First-principles data

PBEsol predicts that CuAgIn2Se2Te2 (P1) has a bulk modulus of 52 GPa.
SevenNet-0 (machine-learned potential) predicts that NbNi2 (Cmcm, no. 63) has a bulk modulus of 203 GPa.
PBEsol gives Sr2CdBiSb (Cmc21, no. 36) a bulk modulus of 32 GPa.
PBEsol predicts that ZnAu2Al (P4/mmm, no. 123) has a bulk modulus of 140 GPa.
PBEsol predicts that LuScV2O8 (I-4) has a bulk modulus of 166 GPa.
PBEsol gives TaCu5 (P4/mmm, no. 123) a bulk modulus of 174 GPa.
PET-OMat-S (machine-learned potential) predicts that Au4Al3 (I4/mmm, no. 139) has a bulk modulus of 110 GPa.
HSE06 gives Pt2Ag2Zn (I4/mmm) a bulk modulus of 144 GPa.
PBEsol predicts that ZnIn2Se4 (P-42m, no. 111) has a bulk modulus of 38 GPa.
PBEsol gives PdNi3Si4 (Amm2, no. 38) a bulk modulus of 182 GPa.
MACE-MPA-0 (machine-learned potential) gives PdNi3Si2 (P4mm, no. 99) a bulk modulus of 179 GPa.
PBEsol gives Ni5Ge (C2/m, no. 12) a bulk modulus of 223 GPa.
PBEsol predicts that Zr2Co (I4/mmm, no. 139) has a bulk modulus of 130 GPa. Measurements on Zr2Co (tetragonal CuAl2-type, I4/mcm) find a bulk modulus of 100 GPa (303 K, high-pressure synchrotron XRD).
SevenNet-0 (machine-learned potential) gives Hf2VAu (P4/mmm, no. 123) a bulk modulus of 144 GPa.
LDA gives Cd2Ga2S5 (P-3m1, no. 164) a bulk modulus of 55 GPa.
SevenNet-0 (machine-learned potential) gives Ni2AuSi (P4/mmm, no. 123) a bulk modulus of 180 GPa.
MACE-MPA-0 (machine-learned potential) gives Mg2WRh3 (P4/mmm, no. 123) a bulk modulus of 141 GPa.
HSE06 predicts that CdB2ZrS3O3 (P1, no. 1) has a bulk modulus of 35 GPa.
HSE06 gives BaMgZnGa2 (I-4m2, no. 119) a bulk modulus of 43 GPa.
PET-MAD-S 1.6 (machine-learned potential) predicts that ZrVSn (P4/nmm) has a bulk modulus of 121 GPa.
PBEsol predicts that PbSn4Se5 (R-3m) has a bulk modulus of 55 GPa.
PET-OMat-S (machine-learned potential) gives wolframite-type GaTaO4 a bulk modulus of 193 GPa.
PBEsol predicts that Ba2AlTaO6 (Fm-3m) has a bulk modulus of 176 GPa.
PBEsol gives CsGaH2 (Cmcm, no. 63) a bulk modulus of 19 GPa.
HSE06 predicts that WPd3 (P63/mmc, no. 194) has a bulk modulus of 244 GPa.
PET-OMat-S (machine-learned potential) gives Cu2ZnSiSe2Te2 (C2, no. 5) a bulk modulus of 55 GPa.
PBEsol gives YLiSTe (R-3m, no. 166) a bulk modulus of 50 GPa.
PBEsol gives YZnGa3 (I4mm, no. 107) a bulk modulus of 82 GPa.
SevenNet-0 (machine-learned potential) gives Mg2LaTaO6 (R-3, no. 148) a bulk modulus of 144 GPa.
PET-OMAD-S (machine-learned potential) predicts that ScYN2 (Cmmm, no. 65) has a bulk modulus of 172 GPa.
PET-OMat-S (machine-learned potential) predicts that In2GaPBi2 (P3m1, no. 156) has a bulk modulus of 38 GPa.
r²SCAN gives Mo2Co5NiAl4 (I4/mmm, no. 139) a bulk modulus of 220 GPa.